{"compound": "PbHgTe2", "space_group": "R-3m, no. 166", "method": "PBEsol", "remark": "without LO-TO splitting", "highest zone-center phonon frequency [cm-1]": 108}
{"compound": "cubic perovskite CsCdF3", "space_group": "Pm-3m, no. 221", "system": "applied [001]–[110] shear of +2.4%", "method": "PBE", "remark": "without LO-TO splitting", "highest zone-center phonon frequency [cm-1]": 337}
{"compound": "In2GaAlO6", "space_group": "P-6m2, no. 187", "system": "under uniaxial strain of +1.6% in the [0001] direction, other dimensions fixed", "method": "PBE", "remark": "without LO-TO splitting", "highest zone-center phonon frequency [cm-1]": 662}
{"compound": "Na3NbO8", "space_group": "I-42m, no. 121", "method": "PBEsol", "remark": "without LO-TO splitting", "highest zone-center phonon frequency [cm-1]": 884}
{"compound": "Ge2SSe", "space_group": "R-3m, no. 166", "method": "LDA", "remark": "without LO-TO splitting", "highest zone-center phonon frequency [cm-1]": 203}
{"compound": "2H-GaAs", "experiment": "GaAs (P63mc): highest zone-centre phonon 267 cm⁻¹ (nanostructure, Raman scattering at room temperature)", "method": "PET-OMat-S (machine-learned potential)", "remark": "without LO-TO splitting", "highest zone-center phonon frequency [cm-1]": 252}
{"compound": "Pb2SnI6", "space_group": "P-3m1, no. 164", "system": "(0001) plane strained biaxially by +3%", "method": "r2SCAN+rVV10", "remark": "without LO-TO splitting", "highest zone-center phonon frequency [cm-1]": 134}
{"compound": "cuprite Cu2O", "system": "uniaxial [001] strain of +0.75%", "experiment": "unstrained Cu2O (cuprite, Pn-3m): highest zone-centre phonon 605 cm⁻¹ (single crystal, infrared reflectance with Kramers-Kronig transformation)", "method": "PBE", "remark": "without LO-TO splitting", "highest zone-center phonon frequency [cm-1]": 621}
{"compound": "Mg4CdO5", "space_group": "Immm", "method": "SevenNet-l3i5+D3(BJ) (machine-learned potential)", "remark": "without LO-TO splitting", "highest zone-center phonon frequency [cm-1]": 615}
{"compound": "clausthalite (PbSe)", "system": "(001) plane strained biaxially by +0.8%", "experiment": "unstrained PbSe (Fm-3m): zone-centre TO phonon 5.4 meV (far-infrared reflection)", "method": "PBE", "remark": "without LO-TO splitting", "highest zone-center phonon frequency [cm-1]": 34}
{"compound": "PbO", "system": "two-dimensional crystal, uniaxial ε = +2% along the shortest lattice translation", "method": "SevenNet-0+D3(BJ) (machine-learned potential)", "remark": "without LO-TO splitting", "highest zone-center phonon frequency [cm-1]": 458}
{"compound": "KCaF3 fluoroperovskite", "space_group": "Pm-3m, no. 221", "method": "LDA", "remark": "without LO-TO splitting", "highest zone-center phonon frequency [cm-1]": 478}
{"compound": "Al2AsSb", "space_group": "R3m, no. 160", "system": "+1.5% equibiaxial strain in (0001), other strain components zero", "method": "PBE", "remark": "without LO-TO splitting", "highest zone-center phonon frequency [cm-1]": 337}
{"compound": "TaNbC2", "space_group": "R-3m, no. 166", "method": "PBE", "remark": "without LO-TO splitting", "highest zone-center phonon frequency [cm-1]": 653}
{"compound": "Mg3Al4", "space_group": "C2/m, no. 12", "method": "EAM (force field)", "remark": "doubtful: it relaxed to a cell whose proportions differ from the given one's by over 8%; without LO-TO splitting", "highest zone-center phonon frequency [cm-1]": 314}
{"compound": "hcp Cu", "method": "PBE", "remark": "without LO-TO splitting", "highest zone-center phonon frequency [cm-1]": 257}
{"compound": "FeNi3Si8", "space_group": "Cmmm, no. 65", "method": "PET-OMat-S (machine-learned potential)", "remark": "without LO-TO splitting", "highest zone-center phonon frequency [cm-1]": 384}
{"compound": "Sr2PbTiO6", "space_group": "P4mm, no. 99", "method": "SevenNet-0 (machine-learned potential)", "remark": "doubtful: it relaxed to a cell whose proportions differ from the given one's by over 8%; without LO-TO splitting", "highest zone-center phonon frequency [cm-1]": 822}
{"compound": "GeSi4C5", "space_group": "P3m1", "method": "GFN1-xTB (tight binding)", "remark": "without LO-TO splitting", "highest zone-center phonon frequency [cm-1]": 767}
{"compound": "Cu2InScO4", "space_group": "P2/m", "method": "MACE-MPA-0+D3(BJ) (machine-learned potential)", "remark": "without LO-TO splitting", "highest zone-center phonon frequency [cm-1]": 640}
{"compound": "W3MoSe6Te2", "space_group": "Pmm2, no. 25", "method": "PET-OMat-S+D3(BJ) (machine-learned potential)", "remark": "without LO-TO splitting", "highest zone-center phonon frequency [cm-1]": 315}
{"compound": "MgHgSeTe", "space_group": "Pmm2", "method": "r2SCAN", "remark": "without LO-TO splitting", "highest zone-center phonon frequency [cm-1]": 272}
{"compound": "InGa2Sb3", "space_group": "I-4m2, no. 119", "system": "(100) plane strained biaxially by -1.2%", "method": "PET-OMAD-S+D3(BJ) (machine-learned potential)", "remark": "without LO-TO splitting", "highest zone-center phonon frequency [cm-1]": 223}
{"compound": "rock-salt YP", "method": "r2SCAN", "remark": "without LO-TO splitting", "highest zone-center phonon frequency [cm-1]": 237}